Calculated properties

## scheelite SrWO4 (I41/a)
PET-OMAD-S (machine-learned potential) results
shear modulus (Hill average): 30.27 GPa
Young's modulus (Hill average): 79.33 GPa
elastic constant C11: 117.0 GPa
elastic constant C12: 64.11 GPa
elastic constant C13: 42.90 GPa
elastic constant C33: 100.8 GPa

## ZnAl2Te4 (I-4)
PBEsol results
shear modulus (Hill average): 20.92 GPa
Young's modulus (Hill average): 52.20 GPa
elastic constant C11: 51.91 GPa
elastic constant C12: 24.20 GPa
elastic constant C13: 26.33 GPa
elastic constant C33: 52.49 GPa

## SrSi₂ (P3̄m1, no. 164)
PET-OMat-S (machine-learned potential) results
shear modulus (Hill average): 38.44 GPa
Young's modulus (Hill average): 93.06 GPa
elastic constant C11: 115.9 GPa
elastic constant C12: 41.43 GPa
elastic constant C13: 23.91 GPa
elastic constant C33: 83.01 GPa

## rock-salt SnTe (Fm3̄m, no. 225)
PBE results
shear modulus (Hill average): 22.08 GPa
Young's modulus (Hill average): 55.49 GPa
elastic constant C11: 113.2 GPa
elastic constant C12: 0.43 GPa
elastic constant C44: 10.37 GPa
Poisson's ratio (Hill average): 0.257
expt.: shear modulus 20.8 GPa (isotropic average of measured elastic constants), Young's modulus 51.2 GPa (ultrasonic pulse echo), C11 109.3 GPa (298 K), C12 2.1 GPa (cubic, 293 K), C44 9.69 GPa (298 K), Poisson's ratio 0.267 (isotropic average of measured elastic constants)

## Al3Sb2As (I-4m2)
PET-MAD-S 1.6 (machine-learned potential) results
shear modulus (Hill average): 31.93 GPa
Young's modulus (Hill average): 80.34 GPa
elastic constant C11: 102.1 GPa
elastic constant C12: 22.01 GPa
elastic constant C13: 41.38 GPa
elastic constant C33: 84.59 GPa

## rhombohedral Al4C3 (R-3m), at 5 GPa
PET-OMAD-S (machine-learned potential) results
shear modulus (Hill average): 108.4 GPa
Young's modulus (Hill average): 270.6 GPa
elastic constant C11: 333.5 GPa
elastic constant C12: 152.2 GPa
elastic constant C13: 63.88 GPa
elastic constant C33: 386.2 GPa

## SnSi3C4 (P-43m)
PET-OMAD-S (machine-learned potential) results
shear modulus (Hill average): 144.6 GPa
Young's modulus (Hill average): 346.4 GPa
highest zone-centre vibration of the computed cell: 819.8 cm⁻¹
energy of mixing from SiC and SnC in the F-43m structure: 95.21 meV/atom
Poisson's ratio (Hill average): 0.198
Vickers hardness (empirical estimate): 21.83 GPa

## 3R-CuAlO₂
PBEsol results
shear modulus (Hill average): 82.48 GPa
Young's modulus (Hill average): 215.0 GPa
highest zone-centre vibration of the computed cell: 753.7 cm⁻¹
Poisson's ratio (Hill average): 0.303
longitudinal speed of sound in a polycrystal: 7.553 km/s
transverse speed of sound in a polycrystal: 4.012 km/s

## antifluorite Be₂C, (001)-plane biaxial strain: +0.8%
PBEsol results
shear modulus (Hill average): 229.8 GPa
Young's modulus (Hill average): 495.8 GPa
energy relative to the unstrained cell: 1.150 meV/atom
mean in-plane stress, positive in tension: 4.649 GPa
Poisson's ratio (Hill average): 0.079
expt.: unstrained Be2C (Fm-3m): Young's modulus 313.81 GPa (293 K), Poisson's ratio 0.1 (ceramic, 298 K, hot pressed, 92% dense, 90-96% pure)

## zinc-blende GaSb (F-43m), +1.5% uniaxial strain along [111]
PBEsol results
shear modulus (Hill average): 30.48 GPa
Young's modulus (Hill average): 75.71 GPa
energy relative to the unstrained cell: 1.604 meV/atom
uniaxial stress, positive in tension: 1.341 GPa
Poisson's ratio (Hill average): 0.242
longitudinal speed of sound in a polycrystal: 4.024 km/s
expt.: unstrained GaSb (F-43m): shear modulus 34.2 GPa (isotropic average of measured elastic constants), longitudinal speed of sound 4.3 km/s; unstrained GaSb (cubic, F-43m): Young's modulus 76 GPa (298 K); unstrained GaSb (sphalerite, F-43m): Poisson's ratio 0.3

## rock-salt KCl (Fm-3m)
PBEsol results
shear modulus (Hill average): 10.01 GPa
Young's modulus (Hill average): 25.48 GPa
elastic constant C11: 43.54 GPa
elastic constant C12: 6.16 GPa
elastic constant C44: 6.42 GPa
expt.: shear modulus 9.51 GPa (isotropic average of measured elastic constants), Young's modulus 25 GPa (cubic, 293 K, polycrystalline average calculated from single-crystal elastic data), C11 39.8 GPa (rock-salt, single crystal, 293 K), C12 6.9 GPa (cubic, single crystal, 298 K, adiabatic), C44 6.2 GPa (rock-salt, single crystal, 293 K)

## InGaO₂ (R3̄m, no. 166)
PET-OMAD-S (machine-learned potential) results
shear modulus (Hill average): 77.04 GPa
Young's modulus (Hill average): 193.4 GPa
elastic constant C11: 236.6 GPa
elastic constant C12: 86.45 GPa
elastic constant C13: 47.61 GPa
elastic constant C33: 356.4 GPa

## CoPtIrAl₃ (P4mm, no. 99)
PET-OMat-S (machine-learned potential) results
shear modulus (Hill average): 57.86 GPa
Young's modulus (Hill average): 157.6 GPa
elastic constant C11: 264.2 GPa
elastic constant C12: 130.3 GPa
elastic constant C13: 181.2 GPa
elastic constant C33: 199.7 GPa

## AlSb
PBEsol results
shear modulus (Hill average): 28.80 GPa
Young's modulus (Hill average): 73.34 GPa
elastic constant C11: 80.58 GPa
elastic constant C12: 40.62 GPa
elastic constant C44: 36.80 GPa
Poisson's ratio (Hill average): 0.273
expt.: shear modulus 31.9 GPa, Young's modulus 79.4 GPa (zincblende, isotropic polycrystal average), C11 87.7 GPa (cubic), C12 44.27 GPa (single crystal, 300 K), C44 40.76 GPa, Poisson's ratio 0.268 (isotropic average of measured elastic constants)

## rock-salt SrTe
PBE results
shear modulus (Hill average): 20.33 GPa
Young's modulus (Hill average): 50.43 GPa
elastic constant C11: 75.23 GPa
elastic constant C12: 10.98 GPa
elastic constant C44: 14.83 GPa

## rock-salt CaTe
PBEsol results
shear modulus (Hill average): 25.63 GPa
Young's modulus (Hill average): 63.54 GPa
elastic constant C11: 94.61 GPa
elastic constant C12: 13.74 GPa
elastic constant C44: 18.72 GPa